At the DFT (PBEsol) level, PdTe [P6$_3$/mmc] shows an E$_f$ of -0.31 eV per atom. When PdTe (kotulskite, P63/mmc) is measured, the formation enthalpy is -37.7 kJ/mol (298.15 K).
At the r2SCAN+rVV10 level, Ag$_3$IrS$_6$Ta$_2$ [R-3m] shows an E$_f$ of -0.70 eV per atom.
At the HSE06 hybrid DFT level, F$_6$HgTa [C2/m] shows an E$_f$ of -2.90 eV per atom.
At the r2SCAN+rVV10 level, IMg$_2$Sb [P-3m1] shows an E$_f$ of -0.73 eV per atom.
According to HSE06 hybrid DFT, YNbO4 [I41/amd] has an E$_f$ of -3.20 eV per atom.
According to r2SCAN+D4, Cl$_7$Y$_3$ [P3m1] has an E$_f$ of -2.37 eV per atom.
According to r2SCAN meta-GGA, Ac$_2$AlO$_6$Y [Fm-3m] has an E$_f$ of -3.57 eV per atom.
According to r2SCAN+rVV10, C$_2$HgN$_2$S$_2$ [C2/m] has an E$_f$ of 0.28 eV per atom. In the lab, it shows a formation enthalpy of 48 kcal/mol (thiocyanate, single crystal).
According to r2SCAN+rVV10, Cs2NaYCl6 [Fm-3m] has an E$_f$ of -2.54 eV per atom. Measurements on it find a formation enthalpy of -2400 kJ/mol (ideal cryolite (elpasolite), cubic, single crystal, 298 K, solution calorimetry with thermochemical cycle).
According to r2SCAN+rVV10, BrMoS [F-43m] has an E$_f$ of -0.93 eV per atom.
At the r2SCAN meta-GGA level, double perovskite Ca$_3$O$_6$Te shows an E$_f$ of -2.62 eV per atom.
According to HSE06 hybrid DFT, S$_2$Sc$_2$Se [C2/m] has an E$_f$ of -2.08 eV per atom.
According to r2SCAN+rVV10, Cl$_3$FrGe [R3m] has an E$_f$ of -1.58 eV per atom.
According to r2SCAN meta-GGA, Ba$_4$CsNb$_3$O$_{12}$ [R-3m] has an E$_f$ of -3.04 eV per atom.
According to r2SCAN meta-GGA, hexagonal BH$_4$Li [P6$_3$mc] has an E$_f$ of -0.34 eV per atom. Experimentally, BH4Li (Pnma) has a formation enthalpy of -184.7 kJ/mol (298 K).
According to r2SCAN meta-GGA, Li2Ca3AgPb3 [P-6m2] has an E$_f$ of -0.55 eV per atom.
According to r2SCAN+rVV10, SrCa2H6 [P-3m1] has an E$_f$ of -0.65 eV per atom.
At the r2SCAN meta-GGA level, Ga$_3$ScZn$_2$ [P4mm] shows an E$_f$ of -0.31 eV per atom.
At the r2SCAN meta-GGA level, O$_2$Sn [C2/m] shows an E$_f$ of -1.80 eV per atom. When O2Sn (rutile, P42/mnm) is measured, the formation enthalpy is -138.8 kcal/mol.
At the r2SCAN+rVV10 level, PdS [P4$_2$/mmc] shows an E$_f$ of -0.44 eV per atom. In experiments on PdS (P42/m), the formation enthalpy is -18 kcal/mol, or -0.39 eV/atom (298 K).
According to r2SCAN+U+rVV10, Br$_6$CdMn$_2$ [P-31m] has an E$_f$ of -1.19 eV per atom.
At the r2SCAN meta-GGA level, Au$_2$Sc [I4/mmm] shows an E$_f$ of -0.88 eV per atom. As measured, Au2Sc (I4/mmm) has a formation enthalpy of -250.2 kJ/mol (high-temperature direct synthesis calorimetry).
At the r2SCAN meta-GGA level, BaIn$_4$P$_4$ [P-3m1] shows an E$_f$ of -0.56 eV per atom.
At the DFT (PBE) level, Ag$_2$Cu$_2$RbSSe$_2$ [Cmcm] shows an E$_f$ of -0.32 eV per atom.
At the r2SCAN meta-GGA level, CuTe [Cmcm] shows an E$_f$ of -0.06 eV per atom. Experimentally, CuTe (Pmmn) has a formation enthalpy of -23.5 kJ/mol (give or take 0.016, at 298 K, from the electromotive force of cells).
At the r2SCAN meta-GGA level, Au$_2$MoNb$_2$ [I4/mmm] shows an E$_f$ of -0.18 eV per atom.
According to r2SCAN meta-GGA, LaPdSi$_3$ [I4mm] has an E$_f$ of -0.73 eV per atom.
At the r2SCAN+rVV10 level, As$_2$AuLiTe$_4$ [C2/m] shows an E$_f$ of -0.20 eV per atom.
At the r2SCAN meta-GGA level, AsO$_6$Ra$_2$Sc [Fm-3m] shows an E$_f$ of -2.69 eV per atom.
According to r2SCAN meta-GGA, CuIrLa$_6$ [Amm2] has an E$_f$ of -0.27 eV per atom.
According to r2SCAN meta-GGA, CaNaSbTe$_3$ [Imm2] has an E$_f$ of -0.96 eV per atom.
At the r2SCAN meta-GGA level, O$_2$ScTl [P6$_3$/mmc] shows an E$_f$ of -2.56 eV per atom.